{"compound": "CdMg3O4", "space_group": "Cm, monoclinic", "method": "PBE", "atomic volume [Å^3/atom]": 13.3}
{"compound": "Pt4GeSi3", "space_group": "Cmc21, orthorhombic", "method": "PBE", "atomic volume [Å^3/atom]": 15.8}
{"compound": "wurtzite aluminum arsenide", "system": "(10-10) in-plane biaxial strain of -2%", "method": "PBEsol", "atomic volume [Å^3/atom]": 22.4, "experiment": "unstrained AlAs (F-43m): volume = 22.67 Å³/atom (diffraction)"}
{"compound": "HgCd3S3Te", "space_group": "Cm", "method": "PBEsol", "atomic volume [Å^3/atom]": 26.9}